Simulation summary

GeTa<sub>3</sub>C<sub>3</sub>Sn (Amm2) by HSE06 hybrid DFT → atomic volume 16.7 A^3/atom
ZrGaIn2 (I4/mmm) by DFT (PBEsol) → atomic volume 20.1 A^3/atom
monoclinic MgZn5TeSSe4 (Cm, no. 8) by MACE-MPA-0+D3(BJ) (machine-learned potential) → atomic volume 23.7 A^3/atom
Ti<sub>5</sub>WC<sub>3</sub> (P3m1) by DFT (PBEsol) → atomic volume 12.7 A^3/atom
HfZr2TiO8 (P-42m) by optPBE-vdW → atomic volume 11.1 A^3/atom
GdYIr<sub>3</sub>Ga (R3m) by HSE06 hybrid DFT → atomic volume 17.9 A^3/atom
Cu<sub>2</sub>SiO<sub>4</sub> (I-42d) by r²SCAN+D4 → atomic volume 11.2 A^3/atom
ScZn<sub>2</sub>Sb (I4/mmm) by PET-MAD-S 1.6 (machine-learned potential) → atomic volume 19.4 A^3/atom
HfZrZnIn (I4/mmm) by rev-vdW-DF2 → atomic volume 19.9 A^3/atom
ZrCu<sub>2</sub>Ga (Fm-3m) by PET-OMAD-S (machine-learned potential) → atomic volume 14.5 A^3/atom
Hf<sub>3</sub>Nb<sub>3</sub>Pd<sub>2</sub> (Immm) by r2SCAN meta-GGA → atomic volume 18.6 A^3/atom
CsRbH2Br4 (I422) by r²SCAN0+SOC → atomic volume 32.8 A^3/atom
Ti<sub>2</sub>MoRu (Fm-3m) by r²SCAN+rVV10+SOC → atomic volume 14.9 A^3/atom
cubic K<sub>2</sub>LiAlH<sub>6</sub> by r2SCAN meta-GGA → atomic volume 11.8 A^3/atom
ZnP<sub>2</sub> (P6<sub>3</sub>/mmc) by BEEF-vdW → atomic volume 16.6 A^3/atom; vs expt.: ZnP2 (P43212): volume = 19.82 Å³/atom (diffraction)
BaZnO<sub>2</sub> (P3<sub>1</sub>21), -1% uniaxial strain along [1-100] by DFT (PBEsol) → atomic volume 16.4 A^3/atom; vs expt.: unstrained BaZnO2 (P3121): volume = 17.00 Å³/atom (diffraction)